| Compound | Symmetry | System | Theory | Remark | Result | measured |
|---|---|---|---|---|---|---|
| tetrataenite (NiFe) | - | +3% uniaxial deformation along [100] | TPSS | - | calculated bandgap energy 0.00 eV | - |
| WRu$_{2}$Co | P4/mmm | - | TM | - | atomic volume 13.2 Å3/atom | - |
| Sc2O2S | P-3m1 | -1.5% biaxial strain in the (0001) plane | GGA-PBEsol | - | strain energy E$_{s}$ 5.562 meV per atom; average of the two in-plane principal stresses (tension taken as positive) -4.405 GPa | - |
| dolomite-type SrMgC$_{2}$O$_{6}$ | - | (0001) in-plane biaxial strain of -2% | r²SCAN | - | lattice strain perpendicular to the (0001) planes 2.555 % | - |
| LaYRu$_{2}$Si$_{2}$ | P4mm | - | optB86b-vdW | - | E$_{f}$ -0.78 eV per atom | - |
| Sn$_{7}$Ge$_{3}$PbSi | P3m1 | pressurized to 4.5 GPa | r²SCAN | - | relative change in volume ΔV/V$_{0}$ -7.451 % | - |
| Ba$_{2}$CN$_{2}$BrI | Cm | pressurized to 1.5 GPa | r²SCAN | without LO-TO splitting | ω$_{max}$(Γ) 2013 1/cm | - |
| Ba$_{6}$ZrSe$_{2}$S$_{6}$ | Fm$\bar{3}$m | - | vdW-DF3-opt1 | - | E$_{f}$ -2.10 eV per atom | - |
| monoclinic nickel diphosphide | C2/c | (010) in-plane biaxial strain of +3% | r²SCAN | - | lattice parameter a 6.654 Å; length of lattice vector b 5.509 Å; c lattice constant 5.759 Å; density ρ 4.347 g/cm³; mean NN distance 2.202 Å; shortest P nearest-neighbour distance 2.202 Å | NiP2 (C2/c): a = 6.374, b = 5.616, c = 5.629 Å (single crystal, 100 K, single-crystal X-ray diffraction, on the paper's own axes); unstrained NiP2 (C2/c): density 4.576 g/cm³ (x-ray) |
| Hf$_{2}$TiS$_{4}$Se$_{2}$ | P3m1 | fixed Hf$_{2}$SnS$_{4}$Se$_{2}$ cell | r²SCAN+D3(BJ) | - | calculated lowest direct bandgap 0.551 eV | - |
| Li$_{2}$Ag$_{2}$TiS$_{4}$ | C222 | - | HSE | - | atomic volume 25.4 Å3/atom | - |
| Cu4Zn2Sn2Se7S | P1 | at 1.5 GPa | GGA-PBEsol | - | frequency of the lowest Γ-point optical mode (negative values denote imaginary frequencies) 36.96 1/cm | - |
| GaAlNP | Cc | - | GGA-PBEsol | without LO-TO splitting | ω$_{max}$(Γ) 660 1/cm | - |
| InAl$_{2}$NP$_{2}$ | Imm2 | - | GGA-PBEsol | - | electron band mass 0.16 m_0 | - |
| Sc$_{3}$As$_{2}$ | R$\bar{3}$m | - | r²SCAN | - | frequency of the lowest Γ-point optical mode (negative values denote imaginary frequencies) 98.30 1/cm | - |
| Pb2Hg2Zn3Te7 | R3m | on the lattice of Cd2Hg2Zn3Te7 | GGA-PBEsol | without LO-TO splitting | ω$_{max}$(Γ) 198 1/cm | - |
| Ga$_{2}$Al$_{2}$P$_{3}$Bi | P3m1 | - | mBEEF | doubtful: it includes the strain energy of another functional's geometry | E$_{f}$ -0.38 eV per atom | - |
| Ti3S2O4 | C2/m | - | rVV10 | doubtful | electron band mass 2.04 m_0 | - |
| HfTaMo$_{2}$C$_{4}$ | Cmmm | - | HSE | - | E$_{f}$ -0.35 eV per atom | - |
| ordered Zn$_{0.2}$Cd$_{0.8}$S$_{0.4}$Se$_{0.6}$ | R3m | - | r²SCAN | doubtful | average high-frequency dielectric constant 6.185; long-wavelength index of refraction (isotropic average) 2.487 | - |
| Rb$_{4}$IrO$_{4}$ | C2/m | - | HSE | - | calculated bandgap energy 2.25 eV | - |
| ScCoC2 | Amm2 | - | HSE | - | density of electronic states g(E) within roughly 0.2 eV on either side of the Fermi level 0.182 states/eV per atom; mean Fermi speed 4.511 10⁵ m/s | - |
| SnZn4Te5 | Imm2 | - | HSE | - | calculated lowest direct bandgap 1.889 eV | - |
| CuAgZnSiSe$_{4}$ | I$\bar{4}$ | - | r²SCAN | - | frequency of the lowest Γ-point optical mode (negative values denote imaginary frequencies) 47.25 1/cm | - |